compound, space group, system, theory, remark, volume [Å³ per atom], experiment
Zr4Co4Sb3P, "P-43m, #215", -, PET-OMat-S (machine-learned potential), -, 18.0, -
ZrSi5C6, "P3m1, #156", -, DFT (PBE), -, 11.4, -
InGaAl2N4, P-42m, at 2.5 GPa, DFT (PBE), -, 12.0, -
Sr2ZrHfO6, I4/m, -, MACE-MPA-0 (machine-learned potential), -, 14.2, -
AgGaOTe, "R3m, #160", pressure: 2 GPa, MACE-MPA-0 (machine-learned potential), doubtful: it relaxed to a cell whose proportions differ from the given one's by over 8%, 19.9, -
WO3, "P4/nmm, #129", -, r2SCAN meta-GGA, -, 14.0, volume = 13.83 Å³/atom (diffraction)
PbSi4CGe4, "R3m, #160", -, GFN1-xTB (tight binding), -, 21.7, -
ordered AgCl0.5I0.5, "P4mm, #99", -, r2SCAN+D4, -, 25.9, -
FeNi2Ge, "P4/mmm, #123", -2% (001) biaxial strain, SevenNet-0 (machine-learned potential), not the ground state, 11.5, -
La2RuAlO6, "Fm-3m, #225", -, DFT-LDA, doubtful, 11.1, -
ordered Cd0.5Zn0.5S, "Cm, #8", -, MACE-MPA-0 (machine-learned potential), -, 23.1, -
W3MoS4Se4, "Pmm2, #25", +2% (010) biaxial strain, PBE+D3(BJ), -, 19.2, -